Calculated properties

## tetragonal Rh6CuNiAl4 [I4/mmm, no. 139]
PBEsol+DMFT results
calculated energy band gap: 0.00 eV

## orthorhombic MnNi5Cu6 [Immm, no. 71], under 6 GPa
DFT-r2SCAN results
density of electronic states g(E) within roughly 0.4 eV on either side of the Fermi level: 0.824 states/eV per atom
electron spin polarization in an energy window around EF: -41.71 %
largest local spin magnetic moment μ_spin: 3.789 μ_B

## monoclinic SnGeS2Se2 [Cm, no. 8], ε_biax = -1% in the (100) plane
HSE06+D3 results
remark: doubtful
electron effective mass: 0.41 m0

## Nb2Ge3 [C2/m]
PET-OMat-S (machine-learned potential) results
Voigt–Reuss–Hill shear modulus: 61.32 GPa
E_VRH: 159.0 GPa
ν (Hill average): 0.297
longitudinal sound velocity vl (polycrystalline): 5.193 km/s
polycrystalline transverse sound velocity: 2.792 km/s
θD from elastic constants: 360.6 K

## ilmenite-type nickel titanate, uniaxial [0001] strain of +2%, laterally clamped
MACE-MPA-0 (machine-learned potential) results
E(ε) − E(0): 3.479 meV per atom
uniaxial stress σ (positive in tension): 5.329 GPa

## alpha-lithium iodate
DFT (LDA) results
cell volume per atom: 12.1 A^3/atom
expt.: volume 13.44 Å³/atom (diffraction)

## LaSb [Pm-3m], on the lattice of LaAs
MS0 results
calculated energy band gap: 0.00 eV
expt.: unstrained LaSb (NaCl type, Fm-3m): band gap 0 eV (a metal, no gap)

## RuCoCu2Al6 [P3m1]
SG4 results
density of electronic states g(E) within roughly 0.2 eV on either side of the Fermi level: 0.344 states/eV per atom

## tetragonal LaPtAsO [P4/nmm, no. 129]
DFT-HSE06 results
density of electronic states g(E) within roughly 0.2 eV on either side of the Fermi level: 0.265 states/eV per atom

## tetragonal Zr2Ge [P4/nmm, no. 129]
DFT-r2SCAN results
E_form: -0.73 eV/atom

## tetragonal Ag4In3 [I4/mmm, no. 139], under 5 GPa
DFT-PBEsol results
calculated energy band gap: 0.00 eV

## monoclinic Ca3RhCu [P2_1/m, no. 11], ε_biax = +0.8% in the (100) plane
DFT-r2SCAN results
cell volume per atom: 24.9 A^3/atom